DFT results

YFe2O (Imma, orthorhombic)
functional: DFT (PBEsol)
volume: 13.9 Å³ per atom

Sn2ZnMgAs4 (Aem2, orthorhombic)
functional: DFT (PBEsol)
formation energy: -0.18 eV per atom

SnLuO (P4/nmm, tetragonal)
functional: MACE-MPA-0 (machine-learned potential)
shear modulus (Hill average): 26.88 GPa
Young's modulus (Hill average): 71.97 GPa
elastic constant C11: 112.9 GPa
elastic constant C12: 40.90 GPa
elastic constant C13: 59.54 GPa
elastic constant C33: 133.2 GPa

Hf4Mg2CN (P-3m1, trigonal)
functional: DFT-LDA
density of states within about 0.2 eV of the Fermi level: 0.592 states/eV per atom

Ir4VSi5 (P3m1, trigonal)
functional: MACE-MPA-0 (machine-learned potential)
volume: 15.7 Å³ per atom

C18H10Cl2O2S2 (P-1, triclinic), at 2 GPa
functional: r2SCAN+D3(BJ)
volume: 9.9 Å³ per atom
expt.: C18H10Cl2O2S2 (P-1) at ambient pressure: volume 11.20 Å³/atom (130 K, diffraction)

Tl3AsS3 (R3m), +1.6% biaxial strain in the (0001) plane, other dimensions held
functional: HSE06@PBE
calculated band gap: 1.43 eV

Ni4P2O9 (Pnma, orthorhombic)
functional: r2SCAN meta-GGA
lowest optical phonon at the zone centre (negative if imaginary): 51.21 cm⁻¹

Sn2SiGeO8 (Pmma, orthorhombic)
functional: DFT (PBEsol)
formation energy: -1.91 eV per atom

Zr2Si2CGe3 (Cmm2, orthorhombic)
functional: DFT (PBEsol)
formation energy: 0.08 eV per atom

Hg2SiTe4 (I-42m, tetragonal)
functional: HSE06 hybrid DFT
formation energy: -0.21 eV per atom

Nb2LiKS6 (R3, rhombohedral)
functional: r2SCAN meta-GGA
mean electron effective mass: 1.24 electron masses

NiMn4Ta5 (P4/mmm, tetragonal), at 16 GPa
functional: r2SCAN-L
density of states within about 0.2 eV of the Fermi level: 0.556 states/eV per atom

SnAuCu (I4/mmm, tetragonal), (001) biaxial strain, ε = +1%
functional: DFT (PBEsol)
calculated band gap: 0.00 eV

In3GaPAs3 (P3m1), -0.75% biaxial strain in the (0001) plane
functional: rMS-RPBEl
energy relative to the unstrained cell: 1.288 meV/atom
mean in-plane stress, positive in tension: -1.130 GPa

Si5Ge2Sn3 (Imm2, orthorhombic)
functional: N12
formation energy: 0.13 eV per atom

Pt6ZnMg (Fm-3m, cubic), (111) biaxial strain, ε = -0.8%
functional: r2SCAN+SOC
volume: 14.8 Å³ per atom

NiBaO2 (Cmcm, orthorhombic), (100) biaxial strain, ε = +0.8%
functional: DFT-LDA
remark: doubtful: the gap is so narrow that the bands may be inverted
hole mass (harmonic mean over directions): 1.366 m_e

vacancy-ordered double perovskite Cs2PtCl6 (Fm-3m), +1.6% uniaxial strain along [110], other dimensions held
functional: WC
calculated smallest direct gap: 1.839 eV
expt.: unstrained Cs2PtCl6 (Fm-3m): optical gap 2.16 eV (powder)

Bi2SbTe3 (P-3m1, trigonal), -4.5% strain applied along the [0001] axis
functional: vdW-DF3-opt1
uniaxial stress, positive in tension: -1.723 GPa

Bi2Ga2Au5Co (P3m1, trigonal)
functional: DFT-LDA
density of states within about 0.2 eV of the Fermi level: 0.470 states/eV per atom

Mg2NCl (P-6m2)
functional: DFT-LDA
density of states within about 0.4 eV of the Fermi level: 0.659 states/eV per atom

Cr2Te3 (R-3)
functional: SevenNet-0 (machine-learned potential)
bulk modulus: 37 GPa

CuAuPt4Co2 (P4mm, tetragonal), (110) biaxial strain, ε = +1.5%
functional: DFT (PBEsol)
lattice constant a: 2.713 Å
lattice constant c: 15.19 Å
density: 17.23 g/cm³
mean distance to the nearest neighbour: 2.605 Å
shortest distance from Au to its first shell of neighbours: 2.713 Å
longest distance from Au to its first shell of neighbours: 2.940 Å